When NaPb14GdTe24 in P1, #1 is calculated with r2SCAN+rVV10, the volume is 34 Å³/atom.
When the (001) surface of HfGe in P21/m, #11 is calculated with the study of adsorption in HSE06 (starting from r2SCAN's structures), the adsorption energy of H by HSE06 is -0.07 eV, the adsorption energy of N by HSE06 is -0.63 eV and the adsorption energy of H less that of N by HSE06 is 0.55 eV.
We ran r2SCAN+rVV10 on the (10-14) surface of CsAcO2 in R-3m and found that its surface energy is 0.5 J/m2.
We ran RPBE on the (001) surface of TaMnGa4Al2 in P4/nmm, #129 and found that its adsorption energy of H by RPBE is -0.17 eV.
When the (115) surface of Mo5Al13 in C2/m, #12 is calculated with r2SCAN, the work function is 4.4 eV.
When the (111) surface of ReOsSi2P in Pbcn, #60 is calculated with r2SCAN, the surface energy is 2.1 J/m2.
We ran r2SCAN on hexagonal dysprosium oxide and found that its density is 9.22 g/cm³ and its energy above competing phases is 44 meV/atom. As measured, Dy2O3 (bcc, Ia-3) has a density of 8.15 g/cm³.
We ran r2SCAN on Ru2O5 in P42/mnm, #136 and found that its shear modulus is 24 GPa and its Young's modulus is 63 GPa.
We ran r2SCAN on Y8Rh3Pt21 in Fm-3m, #225 and found that its density is 15.55 g/cm³, its energy above competing phases is 17 meV/atom, its cohesive energy is 6.25 eV/atom and its states at Fermi level is 0.70 per eV per atom.
When the (110) surface of gallium fluoride in Pm-3m, #221 is calculated with r2SCAN, the surface energy is 0.6 J/m2.
We ran r2SCAN on Li3AcAs2 in P-3m1, #164 and found that its density is 5.36 g/cm³, its energy above competing phases is -12 meV/atom and its cohesive energy is 3.49 eV/atom.
We ran HSE06+D3 on Ca5Ga12(OH)8S12Cl2 in P-3m1, #164 and found that its net magnetic moment is 0.0 μB/atom.
When silver niobate in P21/c, #14 is calculated with r2SCAN, the volume is 12 Å³/atom. Measurements on AgNbO3 (Pbcm) find a volume of 12.15 Å³/atom (292 K, diffraction).
When ordered Ta0.5Nb0.5N in Pmm2, #25 is calculated with r2SCAN, the shear modulus is 245 GPa and the Young's modulus is 594 GPa.
When LaHoSiO4Te in Pbcm, #57 is calculated with r2SCAN (remark: 4f moments left out), the net magnetic moment is 0.0 μB/atom.
We ran r2SCAN+U on NaFeAs2O7 in P21/c and found that its shear modulus is 38 GPa and its Young's modulus is 97 GPa.
We ran r2SCAN+rVV10 on the (102) surface of Na4SnSe4 in P-421c, #114 and found that its surface energy is 0.4 J/m2.
We ran r2SCAN on La3InN2 in P63/mmc, #194 and found that its shear modulus is 30 GPa and its Young's modulus is 80 GPa.
When ZnSc4Hf(AsO4)6 in Cm, #8 is calculated with r2SCAN, the density is 4.36 g/cm³, the energy above competing phases is 44 meV/atom and the cohesive energy is 5.32 eV/atom.
We ran G0W0@r2SCAN on wolframite-type indium tantalate (start: r²SCAN) and found that its least direct gap by G0W0 from r2SCAN is 5.96 eV and its excess of the least direct gap over the band gap by G0W0 from r2SCAN is 0.22 eV.
When Nb4AlSb2 in I4/mcm is calculated with r2SCAN, the net magnetic moment is 0.0 μB/atom.
When InAl2N3 in P63mc, #186 is calculated with r2SCAN+rVV10, the calculated least direct gap is 1.70 eV.
When ZrPd2Pt in Cmcm, #63 is calculated with r2SCAN, the net magnetic moment is 0.0 μB/atom.
We ran r2SCAN+rVV10 on the (0001) surface of Ni2SnI6 in R3m, #160 (remark: may be polar) and found that its surface energy is 0.2 J/m2.